First-principles data

DFT-PBEsol gives wurtzite GaN (space group #186) (-2.25% biaxial strain in the (0001) plane) an elastic constant C33 of 432.9 GPa, an elastic constant C44 of 86.80 GPa, an energy relative to the unstrained cell of 17.54 meV/atom, a Poisson's ratio (Hill average) of 0.288, a longitudinal speed of sound in a polycrystal of 7.567 km/s and a transverse speed of sound in a polycrystal of 4.130 km/s. In the lab, unstrained GaN (P63mc) shows a C44 of 105 GPa (single crystal, 300 K), a Poisson's ratio of 0.183 (298 K), a longitudinal speed of sound of 7.799 km/s (single crystal, average of measured single-crystal elastic constants) and a transverse speed of sound of 4.444 km/s (single crystal, average of measured single-crystal elastic constants). In the lab, unstrained GaN (wurtzite, P63mc) shows a C33 of 379 GPa.